DFT results

formula  space group  system  expt.  method  remark  result
BaPb$_{3}$Al$_{2}$Ta$_{2}$O$_{12}$  I4mm, No. 107  -  -  r²SCAN+rVV10  doubtful  hole mass (harmonic mean over directions) 0.915 m_e
TeSnO$_{4}$  Cmmm, No. 65  -  -  PBEsol  -  hole mass (harmonic mean over directions) 0.604 m_e
zirconium(IV) nitride  I$\bar{4}$3d, No. 220  -  -  r²SCAN+rVV10  -  hole mass (harmonic mean over directions) 1.256 m_e
InGa2AlS6  R3  -  -  PBEsol  -  hole mass (harmonic mean over directions) 0.614 m_e
manganese aluminate spinel  Fd$\bar{3}$m, No. 227  -  -  PBEsol+U  doubtful  hole mass (harmonic mean over directions) 1.579 m_e
GeSb2S4  R3m  -  -  rVV10  doubtful: the gap is so narrow that the bands may be inverted  hole mass (harmonic mean over directions) 0.462 m_e
Sc$_{4}$InN$_{5}$  R$\bar{3}$m, No. 166  -  -  PBEsol  -  hole mass (harmonic mean over directions) 0.382 m_e
GeSiO4  Pmn21  +4.5% shear strain between [001] and [100]  -  LDA  -  hole mass (harmonic mean over directions) 1.266 m_e
Pb$_{6}$S$_{5}$Se  Amm2, No. 38  under 1 GPa pressure  -  PBEsol  doubtful  hole mass (harmonic mean over directions) 0.181 m_e
Mg$_{3}$Cd$_{3}$Zn$_{2}$O$_{8}$  Pmm2, No. 25  (001) plane strained biaxially by +3%, remaining dimensions unchanged  -  r2SCAN  -  hole mass (harmonic mean over directions) 3.104 m_e; energy relative to the unstrained cell 20.04 meV/atom; mean in-plane stress, positive in tension 9.456 GPa
Na3WN3  Cc  +1.5% biaxial strain in the (010) plane  -  PBEsol  doubtful  hole mass (harmonic mean over directions) 3.314 m_e
SrCaZr$_{2}$O$_{6}$  P4/mmm, No. 123  -  -  PBEsol  doubtful  hole mass (harmonic mean over directions) 1.244 m_e
germanium monosulfide  Cmcm, No. 63  -  GeS (orthorhombic layered, Pnma): hole mass = 1.59 m_e (along b, 77 K, ARPES)  r²SCAN+rVV10  -  hole mass (harmonic mean over directions) 0.134 m_e
MgCdPb$_{2}$O$_{4}$  I4mm, No. 107  biaxially strained by +1.6% in the (001) plane  -  r²SCAN+rVV10  -  hole mass (harmonic mean over directions) 1.019 m_e; energy relative to the unstrained cell 4.221 meV/atom; mean in-plane stress, positive in tension 2.384 GPa
CdHgZn2S4  P3m1  -3% biaxial strain in the (0001) plane, other dimensions held  -  PBE  -  hole mass (harmonic mean over directions) 0.332 m_e; energy relative to the unstrained cell 18.59 meV/atom; mean in-plane stress, positive in tension -4.323 GPa
Pb5SSeTe3  I4mm  -  -  LDA  doubtful: the gap is so narrow that the bands may be inverted  hole mass (harmonic mean over directions) 0.110 m_e
GeSc$_{2}$Se$_{2}$Te$_{2}$  I$\bar{4}$m2, No. 119  biaxially strained by -3.6% in the (001) plane  -  r2SCAN  -  hole mass (harmonic mean over directions) 0.147 m_e; energy relative to the unstrained cell 36.36 meV/atom; mean in-plane stress, positive in tension -6.715 GPa
Cu2BiSbS4  P21/m  +2.4% uniaxial strain along [010]  -  PBE  -  hole mass (harmonic mean over directions) 2.932 m_e; energy relative to the unstrained cell 2.408 meV/atom; uniaxial stress, positive in tension 1.522 GPa
YSc2In3N6  C2/m  +1.5% biaxial strain in the (010) plane, other dimensions held  -  PBE  doubtful  hole mass (harmonic mean over directions) 0.575 m_e
Li$_{8}$HfO$_{6}$  R$\bar{3}$, No. 148  under 2.5 GPa pressure  -  LDA  -  hole mass (harmonic mean over directions) 1.270 m_e
SrPbZrTiO6  Pmm2  +3% uniaxial strain along [001], other dimensions held  -  SCAN  -  hole mass (harmonic mean over directions) 0.595 m_e
beta-Ge3N4  P63/m  +2.4% biaxial strain in the (0001) plane, other dimensions held  -  WC  doubtful  hole mass (harmonic mean over directions) 3.295 m_e
Ag$_{2}$TaNbO$_{6}$  R3, No. 146  -  -  r2SCAN  doubtful  hole mass (harmonic mean over directions) 2.168 m_e
HgZn$_{3}$Se$_{4}$  P3m1, No. 156  -  -  r2SCAN  -  hole mass (harmonic mean over directions) 0.276 m_e